[MACE-MPA-0 (machine-learned potential)] KAg3CdC6N6 (P312), +1.5% biaxial strain in the (0001) plane (remark: doubtful: it relaxed to a cell whose proportions differ from the given one's by over 8%): volume per atom = 22 Å³ per atom
[DFT (r2SCAN)] Ba4SbTe2I (I4/mmm, No. 139): volume per atom = 45 Å³ per atom
[DFT (PBEsol)] InAl4NP4 (R3m, No. 160): volume per atom = 19 Å³ per atom
[DFT (r2SCAN)] monoclinic ScOF (P2_1/c, No. 14), +2% (001) biaxial strain: volume per atom = 12 Å³ per atom; vs observed: unstrained ScOF (P21/c): volume 11.46 Å³/atom (diffraction)
[DFT (r2SCAN)] AuGaSe2 (P-4m2, No. 115): volume per atom = 25 Å³ per atom
[hybrid DFT (HSE06)] HgZnSeTe (P1, No. 1), P1 chemical order, 58% hetero-pairs: volume per atom = 29 Å³ per atom
[hybrid DFT (HSE06)] MgSnSb2O8 (C2/m, No. 12): volume per atom = 14 Å³ per atom
[DFT (PBEsol)] Mo2FeB2 (P4/mbm, No. 127): volume per atom = 10 Å³ per atom; vs observed: volume 10.60 Å³/atom (diffraction)
[HSE06+D3] C6H11NO5 (P1, No. 1), at 2 gigapascals: volume per atom = 7 Å³ per atom; vs observed: C6H11NO5 (P1) at ambient pressure: volume 8.15 Å³/atom (150 K, diffraction)
[DFT (PBEsol)] Ta2Mn4FeIr (Pm, No. 6) (remark: not the ground state): volume per atom = 13 Å³ per atom
[DFT-LDA] KNiGaF6 (P312), spins parallel: volume per atom = 14 Å³ per atom
[SevenNet-0 (machine-learned potential)] NbSi2C3 (P3m1), at 3 GPa: volume per atom = 12 Å³ per atom
[DFT (r2SCAN)] Ge5S7 (C2/m, No. 12): volume per atom = 21 Å³ per atom
[MACE-MPA-0 (machine-learned potential)] Ta2Mo5 (C2/m): volume per atom = 16 Å³ per atom
[BEEF-vdW] Ga4Bi3N (Pm-3m, No. 221): volume per atom = 25 Å³ per atom
[PET-MAD-S 1.6+D3(BJ) (machine-learned potential)] C4H16Cl6N2Pt (Immm, No. 71): volume per atom = 13 Å³ per atom
[DFT-LDA] SnHg3Se2Te2 (Cmm2) (remark: doubtful: it relaxed to a cell whose proportions differ from the given one's by over 8%): volume per atom = 29 Å³ per atom
[DFT (PBEsol)] Cd3MnTe4 (R3m, No. 160): volume per atom = 33 Å³ per atom
[MACE-MPA-0+D3(BJ) (machine-learned potential)] Mg5SSeTe3 (R3m, No. 160), under uniaxial strain of +1.2% in the [1-100] direction: volume per atom = 30 Å³ per atom
[DFT (PBEsol)] Mn3Pt7 (C2/m, No. 12), under uniaxial strain of -1% in the [010] direction: volume per atom = 14 Å³ per atom
[PET-OMat-S (machine-learned potential)] SrPdNiSi5 (Imm2, No. 44): volume per atom = 17 Å³ per atom
[DFT (r2SCAN)] Pb2LaTaO6 (R-3): volume per atom = 16 Å³ per atom
[optB88-vdW] SnReSe4 (P2/m, No. 10): volume per atom = 25 Å³ per atom
[MACE-MPA-0 (machine-learned potential)] Ge5Sn (Cmmm, No. 65) (remark: doubtful: it relaxed to a cell whose proportions differ from the given one's by over 8%): volume per atom = 21 Å³ per atom
[N12] Pb6SSe4Te (P3m1, No. 156), -2.4% (0001) biaxial strain: volume per atom = 29 Å³ per atom
[MACE-MPA-0 (machine-learned potential)] Ta5VCr2 (I4/mmm), +1.5% biaxial strain in the (110) plane: volume per atom = 16 Å³ per atom
[SOGGA] MgCdSe2 (Amm2, No. 38): volume per atom = 28 Å³ per atom
[rVV10] POF (P2_1, No. 4), under uniaxial strain of +3.6% in the [001] direction: volume per atom = 16 Å³ per atom
[DFT (PBEsol)] Pb2Si3O8 (C2/m) (remark: doubtful: it relaxed to a cell whose proportions differ from the given one's by over 8%): volume per atom = 13 Å³ per atom
[rVV10] Ni6TeSe7 (Cm, No. 8): volume per atom = 19 Å³ per atom
[hybrid DFT (HSE06)] AuAlSe2 (R-3m, No. 166): volume per atom = 23 Å³ per atom
[DFT (PBEsol)] RuGaO3 (R-3): volume per atom = 10 Å³ per atom